DFT results

ordered Sc0.6Al0.4N(010) surface (Immm) (8.9 Å thin film) was studied in DFT-PBEsol, where its electron affinity equals 3.32 eV. Within DFT-PBEsol, rutile VO2(100) surface (P42/mnm) (11.4 Å thin film) is found to have a mean nearest-neighbour distance of 1.844 angstrom, a separation of the film's two opposite outermost atomic planes of 11.04 angstrom and a minimum interatomic distance of 1.745 angstrom. Within PBEsol+D3(BJ), wurtzite GaP is found to have a cell volume per atom of 20.1 Å3/atom. Measurements on GaP (F-43m) find a volume of 20.24 Å³/atom (diffraction). Within DFT (LDA), the (11-20) surface of TaWC (P3m1) (7.7 Å film) (remark: doubtful: it includes the strain energy of another functional's geometry) is found to have a surface energy of 3.95 J/m². The (001) face of argutite (GeO2) (5.8 Å thin film) was studied in HSE06@PBE, where its IP equals 9.53 eV. Within PET-OMAD-S (machine-learned potential), ordered Cd0.25Mg0.25Zn0.5Te (Pm) is found to have a cell volume per atom of 30.8 Å3/atom. Within PET-OMat-S (machine-learned potential), Zr3CN (R-3) is found to have a G_Hill of 94.77 GPa, a VRH-averaged elastic modulus E of 241.2 GPa, an elastic stiffness c11 of 297.1 GPa, an elastic stiffness c12 of 117.3 GPa, an elastic stiffness c13 of 109.2 GPa and an elastic stiffness c33 of 324.2 GPa. The (11-20) surface of CaCdZnSb2 (P3m1) (6.8 Å film) was studied in DFT-PBEsol, where its electron affinity equals 3.64 eV. ordered Cd0.5Hg0.5Te (P-4m2) was studied in PET-MAD-S 1.6 (machine-learned potential), where its θD from the mean sound velocity equals 119.7 K. The (11-20) surface of SnGe (P3m1) (6.5 Å film, hydrogen-capped) was studied in PET-MAD-S 1.6 (machine-learned potential), where its E_surf with the bulk solid and H2 molecules as reference states equals 0.431 J/m². Within DFT-PBEsol, Pb substituting for In (PbIn) in InPd2Sr2 (C2/c) (12.5% Pb doping) is found to have a DOS near EF (about ±0.4 eV) of 0.469 states/eV per atom. Within DFT-PBE, vanadium substituting for Sn in stannite SnZnCu2Se4 (1 of 4 replaced) is found to have a substitution energy E_sub of -0.20 eV. Within rev-vdW-DF2, Mo5Se7Te3 (Cm) (remark: doubtful) is found to have a CBM effective mass of 0.54 m0. Within DFT-PBE, the (010) surface of AuAlC2N4 (C2/m) (4.8 Å film) is found to have an electron affinity of 3.20 eV. In3PAs2(11-20) surface (P3m1) (4.3 Å thin film) was studied in DFT-PBE, where its mean nearest-neighbour distance equals 2.574 angstrom, its separation of the film's two opposite outermost atomic planes equals 2.814 angstrom and its minimum interatomic distance equals 2.514 angstrom. A film with its surfaces parallel to the (001) planes of MgO (≈8 Å thick, Mg → Ni substitution at the outermost Mg sites) was studied in LDA+U, where its largest atomic spin magnetic moment equals 1.774 μ_B. Si3C2Sn (P3m1) was studied in SevenNet-0 (machine-learned potential), where its elastic stiffness c44 equals 30.94 GPa. Cl substituting for O (ClO) (3-fold site) in ordered Sn0.5Si0.5O2 (Cmmm) (1 of 16 replaced) was studied in DFT-PBEsol, where its substitution energy E_sub equals 6.11 eV. Within DFT-PBE, ordered CsPbI0.5Br2.5 (I4/mmm) is found to have a CBM effective mass of 0.21 m0. Y substituting for Zn (YZn) (site 2 of 5) in Zn5CdO6 (P3m1) (1 of 15 replaced) was studied in DFT-PBE (remark: doubtful), where its substitution energy E_sub equals -4.04 eV. A two-dimensional crystal of ordered In0.75Ga0.25Te (Pm) (thickness of 3 layers) was studied in r²SCAN+rVV10 (remark: doubtful), where its IP equals 5.20 eV. Within PBE+D3(BJ), a sheet of Sb4Se3Te3 (Pm) (1 layer) (remark: doubtful) is found to have an electron affinity of 4.06 eV. Within DFT (LDA), Sc2AgNaTe4 (P4/mmm) is found to have a heat of formation of -0.89 eV/atom. Within PW91, BiSI(010) surface (Pnma) (8.3 Å thin film) is found to have an electron affinity of 3.89 eV. Measurements on BiSI (Pnma) find an electron affinity of 4.3 eV (film, nanostructure, UPS ionisation energy minus optical gap).